Computed values

- HfCrPt₆ (P4/mmm), neutral chromium on the platinum site (next to 4 Hf and 8 Pt), 32-atom cell: HSE06 density of electronic states g(E) within roughly 0.4 eV on either side of the Fermi level 0.468 states/eV per atom, spin polarization ratio near the Fermi energy 27.88 %, net spin magnetisation per cell 17.45 μ_B, highest spin moment of any atom 3.636 μ_B
- RhPt₈Pd₂ (1 0 0) (C2/m), 6.8 Å film: HSE12s (remark: doubtful: it includes the strain energy of another functional's geometry) specific surface energy 1.69 J/m²
- La₂PdAl₆ (101̄0) (P3̄m1), 15.7 Å film: r2SCAN+SOC work function Φ 3.05 eV
- AuBi, film with its surfaces parallel to the (101̄0) planes, about 12 Å thick, with Sn for the outermost Bi: PBEsol (remark: doubtful) work function Φ 4.28 eV
- TiSnS₄ (P3m1), neutral tin-site vacancy (site 1 of 2), 36-atom cell: rev-vdW-DF2 (remark: doubtful: the moment doesn't fit the electron count, so bands are partly filled on this k-mesh) net spin magnetisation per cell 0.750 μ_B, highest spin moment of any atom 0.090 μ_B
- Sb₄S₃SeTe₂ (R3m): rVV10 unit-cell edge length a 4.137 Å, lattice parameter c 57.45 Å
- In₈Al (I4/mmm): r2SCAN+D4+SOC (remark: doubtful) density of electronic states g(E) within roughly 0.2 eV on either side of the Fermi level 0.400 states/eV per atom
- Ca2Mg2Cu, (11-20) film, about 8 Å thick (on the ordered crystal's own axes), with Li for the outermost Ca: HSE06 calculated energy gap 0.00 eV
- Ti₂V₄MoWSi₄ (Cm): PET-OMAD-S (machine-learned potential) bulk modulus B_0 175 GPa
- MgMoO4 (C2/c), sheet, 1 layer: HSE06+D3 calculated energy gap 4.89 eV; vs measured: bulk MgMoO4 (C2/m): band gap = 4.97 eV (single crystal, optical absorption edge)
- CsKV₂N₄ (I4̄m2): HSE06 calculated energy gap 1.29 eV
- RbCrSe₂ (R3m): PET-OMat-S (machine-learned potential) volume 25.3 A^3/atom
- Mg2MnRh3 (P4/mmm), Cd substituting for Mg, 1 in 8: PBEsol density of electronic states g(E) within roughly 0.4 eV on either side of the Fermi level 0.759 states/eV per atom, net spin magnetisation per cell 0.041 μ_B, highest spin moment of any atom 3.342 μ_B
- Hf₂Mo₃Ge₄ (P2₁/c): vdW-DF3-opt1 density of electronic states g(E) within roughly 0.4 eV on either side of the Fermi level 0.636 states/eV per atom
- In₂Te₃ (0001) (R3̄c), 10.0 Å film: r2SCAN+D3(BJ) ionization potential 5.72 eV
- NiGa₂Al (Cmcm): PBEsol volume 14.3 A^3/atom
- Au₂Cu (0 0 1) (I4/mmm), 16.5 Å film: HSE06 density of electronic states g(E) within roughly 0.2 eV on either side of the Fermi level 0.253 states/eV per atom
- Sr₂Ca₂SiGe (Imma): LDA (remark: doubtful: it includes the strain energy of another functional's geometry) SrCaGe–SrCaSi mixing energy (P4/nmm endmembers as reference) 0.107 meV/atom
- Ti₂FePt (P4/mmm), substitutional tantalum on the titanium site, 1 in 16: r2SCAN+SOC density of electronic states g(E) within roughly 0.4 eV on either side of the Fermi level 0.793 states/eV per atom
- Ca₂MnI₆, substitutional bromine on the iodine site in a sheet, 1 in 24: r2SCAN unit-cell edge length a 7.603 Å, thickness between the outermost atoms 3.533 Å, ⟨d_NN⟩ (dopant site, 3-fold coordination) 2.862 Å, relative change in area per atom -0.557 %
- CdO (1 0 0) (I4/m), 9.0 Å film: PBEsol+D3(BJ) ionization potential 4.86 eV
- LuH₃ (P3̄c1), substitutional zirconium on the lutetium site, 1 in 6: PET-MAD-S 1.6 (machine-learned potential) substitutional energy 0.83 eV
- LuClBr₂ (C2/m): r2SCAN+D3(BJ) (remark: doubtful) effective mass of electrons 1.16 m_e
- RaCa2As2 (P-3m1), (11-20) surface, 12.2 Å film: HSE06 electron affinity (EA) 2.48 eV
- CaAu₂Si₂ (1 0 0) (I4/mmm), 12.9 Å film: PBEsol specific surface energy 1.04 J/m²
- LaRuIn (101̄0) (P6̄2m), 19.3 Å film: PBEsol density of electronic states g(E) within roughly 0.2 eV on either side of the Fermi level 0.679 states/eV per atom
- In₃Al₂PSb₄ (112̄0) (R3m), 6.6 Å film: HSE06 calculated lowest direct band-gap energy E_dir 0.935 eV
- MnAu₂Zn (1 1 0) (Fm3̄m), 4.4 Å film: r2SCAN+rVV10 net magnetic moment μ 1.16 μ_B/atom
- SrAu₄ZnIn (1 0 0) (I4̄m2), 3.5 Å film: HISS (remark: doubtful) density of electronic states g(E) within roughly 0.2 eV on either side of the Fermi level 0.289 states/eV per atom
- Ni₃GeSi (112̄0) (P6̄m2), 5.7 Å film: r2SCAN+rVV10 specific surface energy 1.96 J/m²
- Ag₂PdCoF₆ (1 1 0) (P1̄), 9.6 Å film: HSEsol calculated energy gap 0.50 eV
- BaMn2Bi2 (I4/mmm), (101) surface, 4.3 Å film: r2SCAN (remark: not the ground state) work function Φ 3.42 eV